1. aluminum antimonide (AlSb) in P4_2/mnm: HSE06 calculated band gap 1.34 eV [experiment: AlSb (phase not stated): band gap = 1.6 eV (indirect, conduction minimum near X)]
2. IrBaSbO6 in P312, (11-20) surface, thickness t = 10.6 Å: HSE06 calculated band gap 1.52 eV
3. Cu2GeSe3 in Cmc2_1: r2SCAN+D3(BJ) calculated band gap 0.15 eV [experiment: Cu2GeSe3 (Imm2): band gap = 0.78 eV (direct)]
4. TiWSi2C4 in P3m1: PBEsol calculated band gap 0.00 eV
5. ScRh4In3 in C2/m: HSE06 calculated band gap 0.00 eV
6. potassium lithium antimonide (KLi2Sb), film, in (010) orientation,, slab thickness of about 14 Å, indexed in the ordered cell, Li atoms nearest the surface replaced with Ag: HSE06 calculated band gap 1.50 eV
7. Sn2Pb2TeSe3 in Cm: HSE06 calculated band gap 0.99 eV
8. Au4Ni4PdAgSr2 in C2: WC calculated band gap 0.00 eV
9. AuBi intermetallic, film, in (110) orientation,, ca. 10 Å thick, outermost gold exchanged for copper: HISS+SOC calculated band gap 0.00 eV
10. yttrium platinum gallium germanide (YPt2GaGe) in P4/nmm, (100) surface, thickness t = 6.2 Å: PBEsol calculated band gap 0.00 eV
11. MnNi3Ga2 intermetallic in P-3m1, (11-20) surface, thickness t = 8.1 Å: r2SCAN calculated band gap 0.00 eV
12. V2CrMo3Mn6 intermetallic in I4mm: r2SCAN calculated band gap 0.00 eV
13. Y3PtZn2 intermetallic in P-3m1, (11-20) surface, thickness t = 9.8 Å: r2SCAN+SOC calculated band gap 0.00 eV
14. CoAg2Cu3 intermetallic in P-3m1, (10-10) surface, thickness t = 6.9 Å: HSE06 calculated band gap 0.00 eV
15. HfTlS2F in P2_1/m, (010) surface, thickness t = 12.7 Å: HSE06 calculated band gap 2.18 eV
16. Tl2MgSiSe4 in I-42m: HSE06 calculated band gap 1.25 eV
17. ScAuSn intermetallic in P6_3mc, (10-10) surface, thickness t = 7.8 Å: r2SCAN+D3(BJ)-ATM calculated band gap 0.00 eV
18. SnCuScSe2Te in Cmcm: HSE06 calculated band gap 0.38 eV
19. Te3SeO8 in Pm: GW (G0W0@r2SCAN) calculated band gap 4.98 eV
20. VNi5 intermetallic in C2/m, (110) surface, thickness t = 12.5 Å: N12 calculated band gap 0.00 eV
21. InBa2O3Br in P4/nmm, (100) surface, thickness t = 4.2 Å: HSE06 calculated band gap 2.88 eV
22. Ca6Pt5Ag intermetallic, film, in (010) orientation,, roughly 7 Å in thickness, corresponding to a {110} face of the cubic parent: MVS calculated band gap 0.00 eV
23. Y2ScIn2 intermetallic in P4/mbm, (101) surface, thickness t = 7.6 Å: HSE06 calculated band gap 0.00 eV
24. lead telluride (PbTe) in P6_3/mmc: HISS calculated band gap 0.53 eV [experiment: PbTe (rock salt, Fm-3m): band gap = 0.32 eV (300 K, earlier experiment)]